When hollandite Cr4RbO8 is calculated with DFT-PBE, the crystallographic density Dx is 4.82 g cm⁻³, the energy relative to competing phases is 22 meV atom⁻¹, the cohesive energy is 5.20 eV/atom and the density of states at the Fermi level is 0.27 per eV per atom.

We ran DFT (r2SCAN) on ZrNbSi (zirconium niobium silicide) in I4/mmm and found that its crystallographic density Dx is 6.48 g cm⁻³, its cohesive energy is 6.40 eV/atom and its density of states at the Fermi level is 0.45 per eV per atom.

We ran DFT (r2SCAN) on CrAl in Pm-3m and found that its G is 64 GPa and its elastic modulus (E) is 160 GPa.

We ran DFT (r2SCAN) on intermetallic ThCo2Ni3 in Cmmm and found that its net spin moment is 0.57 Bohr magnetons per atom.

We ran r²SCAN+rVV10 on CoTaTe (cobalt tantalum telluride) in R-3m and found that its crystallographic density Dx is 9.50 g cm⁻³ and its cohesive energy is 5.58 eV/atom.

When TlMn3O6 (thallium manganese oxide) in Cm is calculated with r²SCAN+rVV10, the maximum local magnetic moment is 3.16 μ_B, the magnetization is 0.00 T and the energetic preference for ferromagnetism over the lowest-lying alternative ordering is -43 meV per magnetic atom.

We ran DFT (r2SCAN) on Rb3AlO3 (rubidium aluminum oxide) in C2/m and found that its net spin moment is 0.00 Bohr magnetons per atom.

We ran DFT-PBE on intermetallic ScFeCo2 in R-3m and found that its crystallographic density Dx is 6.70 g cm⁻³, its energy relative to competing phases is 15 meV atom⁻¹, its cohesive energy is 5.03 eV/atom and its density of states at the Fermi level is 0.97 per eV per atom.

We ran r²SCAN+rVV10 on ordered K0.5Na0.5AsTeO6 in P-3 and found that its G is 41 GPa and its elastic modulus (E) is 104 GPa.

When CaSiO3 in I4/mcm is calculated with DFT (r2SCAN), the V/N is 9.1 Å³ per atom. Experiment gives CaSiO3 (P-1) a volume of 13.23 Å³/atom (diffraction).

We ran DFT (r2SCAN) on Ti3VAl2C2 (titanium vanadium aluminum carbide) in P3m1 and found that its ΔEf is -0.73 eV/atom.

When LiNiO2 (lithium nickel oxide) in I4_1/amd (double counting: following, kelvin: 600) is calculated with PBEsol+DMFT at 600 K, paramagnetic, the theoretical energy gap of the paramagnetic state from dynamical mean-field theory is 0.0 eV, the maximum persistent local magnetic moment along one axis in the paramagnetic state (DMFT) is 1.0 μ_B and the largest unscreened (instantaneous) local moment along one axis within DMFT is 1.34 μ_B. When LiNiO2 (R-3m) is measured, the band gap is 0.4 eV (powder).

When NaTl3Be2F8 in P-3m1 is calculated with hybrid DFT (HSE06), the net spin moment is 0.00 Bohr magnetons per atom.

When Ca2Cr2Si2C in I4/mmm is calculated with r²SCAN+rVV10, the crystallographic density Dx is 3.49 g cm⁻³, the cohesive energy is 4.51 eV/atom and the density of states at the Fermi level is 0.42 per eV per atom.

When Mn3GaN in Pm-3m is calculated with DFT (r2SCAN), the maximum local magnetic moment is 3.16 μ_B, the magnetization is 0.64 T, the Fermi-level spin polarization magnitude is 13 % and the energetic preference for ferromagnetism over the lowest-lying alternative ordering is -108 meV per magnetic atom. Experimentally, it has an ordered moment of 2.34 μB (cubic, for Mn, 4.2 K).

When CuI2Cl in Cm is calculated with r²SCAN+rVV10, the net spin moment is 0.00 Bohr magnetons per atom.

When Cu2Be7Te8 (copper beryllium telluride) in P-4m2 is calculated with DFT (r2SCAN), the ΔEf is -0.34 eV/atom.

We ran hybrid DFT (HSE06) on ZnY2Se4 spinel and found that its theoretical band gap is 1.08 eV.

We ran r²SCAN+rVV10 on intermetallic PdPb2 in I4/mcm and found that its net spin moment is 0.00 Bohr magnetons per atom.

When CdTeO3 in Pnma is calculated with r²SCAN+rVV10, the bulk elastic modulus is 88 GPa.

We ran r²SCAN+rVV10 on gallium pollucite (GaCsSi2O6) in I4_1/a and found that its V/N is 15.9 Å³ per atom.

When intermetallic Y2FeNi6 in R-3m is calculated with DFT (r2SCAN), the net spin moment is 0.00 Bohr magnetons per atom.

We ran r²SCAN+U on Ni2Co2O5 (nickel cobalt oxide) in C2/m and found that its crystallographic density Dx is 6.22 g cm⁻³ and its energy relative to competing phases is 71 meV atom⁻¹.

We ran r²SCAN+rVV10 on Li5Yb2Bi2As (lithium ytterbium bismuth arsenide) in I4mm and found that its V/N is 20.9 Å³ per atom.